First-principles data

When Cs2AlF5 (cesium aluminum fluoride) (space group P4/mmm) is calculated with SevenNet-l3i5 (machine-learned potential), the shear modulus (Hill average) is 13.60 GPa, the Young's modulus (Hill average) is 34.18 GPa, the elastic constant C11 is 41.98 GPa, the elastic constant C12 is 4.59 GPa, the elastic constant C13 is 15.37 GPa and the elastic constant C33 is 67.32 GPa.
We ran HSE06 hybrid DFT on intermetallic Mg4Pt4Zn3In (space group P-43m) and found that its highest zone-centre vibration of the computed cell is 269.2 cm⁻¹.
We ran HSE06 hybrid DFT on a neutral vacant nitrogen site (VN) (site 8 of 8) in In2GaAl5N8 (indium gallium aluminum nitride) (space group Cm) (32 atoms/cell) and found that its calculated gap between filled and empty levels is 0.000 eV.
When N substituting for C (site 1 of 2) in GeSi11C2 (space group R3m) (1 in 6) is calculated with r2SCAN meta-GGA, the substitution energy is -1.3 eV.
We ran OFR2 on the (110) surface of WPt5Zn4 (space group P4/mmm) (7.9 Å film) and found that its work function is 4.8 eV.
When neutral antisite zirconium on the aluminum sublattice (ZrAl) (site 1 of 8) in intermetallic Zr3NbAl12 (space group P4mm) (64-atom supercell, referenced to the pure elements) is calculated with HSE06 hybrid DFT (remark: doubtful: it includes the strain energy of another functional's geometry), the formation energy is 0.8 eV.
When copper on the iridium site (CuIr) in intermetallic TiIrCoAl (space group P4mm) (1/8 substitution) is calculated with rVV10, the density of states within about 0.4 eV of the Fermi level is 0.716 states/eV per atom.
We ran r2SCAN meta-GGA on intermetallic RuPt (space group R-3m) and found that its lattice constant a is 2.733 Å, its lattice constant c is 13.37 Å, its density is 17.05 g/cm³, its mean distance to the nearest neighbour is 2.731 Å and its shortest distance between two atoms is 2.731 Å.
We ran r2SCAN+rVV10 on boron on the silicon site (BSi) (next to 2 Ge and 2 Si) in SnGe3Si6 (space group I-4m2) (1/30 substitution) (remark: doubtful) and found that its substitution energy is 0.8 eV.
We ran DFT (PBEsol) on a neutral vacant sulfur site (VS) (3-fold site) in Bi2OS2 (space group Cmc21) (30-atom supercell, referenced to the pure elements) and found that its formation energy is 1.8 eV.
We ran HSE06 hybrid DFT on a (110) slab of intermetallic HfRhNiSn (space group F-43m) (film 9.0 angstroms in thickness) (remark: doubtful: it includes the strain energy of another functional's geometry) and found that its surface energy is 1.5 J/m2.
When neutral oxygen at an interstitial site (O_i) in MgTe (magnesium telluride) (space group Imm2) (32-atom supercell at +0.5% equibiaxial strain parallel to (110), Mg-rich growth conditions) is calculated with SevenNet-l3i5 (machine-learned potential), the formation energy is -2.7 eV.
When a neutral vacant carbon site (VC) (next to 3 Nb and 3 Ti) in Ti3Nb2Al2C3 (titanium niobium aluminum carbide) (space group R-3m) (40-atom supercell, referenced to the pure elements) is calculated with HSE06 hybrid DFT (remark: doubtful: it includes the strain energy of another functional's geometry), the formation energy is 2.2 eV.
When a neutral vacant sulfur site (VS) (6-fold site) in LiSbS2 (space group R-3) (48-atom supercell, referenced to the pure elements) is calculated with DFT (PBEsol), the formation energy is 1.5 eV.
Measurements on undoped AgInSe2 (chalcopyrite, I-42d) find a band gap of 1.22 eV (300 K, optical absorption). We ran HSE06 hybrid DFT on Hg substituting for In in chalcopyrite AgInSe2 (space group I-42d) (1 in 10) and found that its calculated widest gap near the Fermi level is 0.874 eV and its calculated gap between filled and empty levels is 0.000 eV.
When Sr2IrZn (space group R3m) is calculated with DFT (PBEsol) (remark: without LO-TO splitting), the highest zone-center phonon is 217 cm-1.
When RuPN (space group Pmn21) is calculated with OFR2, the energy of mixing from RuN2 and RuP2 in the Pnnm structure is -36.20 meV/atom.
We ran PET-MAD-S 1.6 (machine-learned potential) on the (110) surface of Sc5Ru4Au (space group P4/mmm) (6.8 Å film) and found that its surface energy is 2.0 J/m2.
We ran DFT (PBEsol) on a (10-10) slab of LaNi3Si2 (lanthanum nickel silicide) (space group P63/mmc) (film 10.2 angstroms in thickness) and found that its work function is 4.5 eV.
We ran r2SCAN+D3(BJ) on chromium on the rhenium site (CrRe) (next to 3 Re, 1 S, 3 Se and 2 Te) in Re2SSe2Te (space group P-1) (1/12 substitution) and found that its net spin moment of the cell is 1 μB and its largest spin moment on one atom is 2.007 μB.
When a neutral native hafnium interstitial (Hf_i) in HfZrSn2S8 (hafnium zirconium tin sulfide) (space group I-4m2) (24 atoms/cell) is calculated with r2SCAN meta-GGA, the calculated gap between filled and empty levels is 0.221 eV.
When intermetallic Ca2Au3InGa4 (space group P-4m2) is calculated with r2SCAN meta-GGA, the density of states within about 0.4 eV of the Fermi level is 0.374 states/eV per atom.
When MnPt2Al (space group P4/mmm) is calculated with PET-OMat-S (machine-learned potential) (remark: not the ground state), the elastic constant C44 is 80.90 GPa, the Poisson's ratio (Hill average) is 0.324, the longitudinal speed of sound in a polycrystal is 4.449 km/s, the transverse speed of sound in a polycrystal is 2.270 km/s and the elastic Debye temperature is 308.4 K.
We ran optPBE-vdW on a (010) slab of Sr2ScNbO6 (strontium scandium niobium oxide) (space group P21/c) (film 8.5 angstroms in thickness) and found that its ionization potential is 6.0 eV.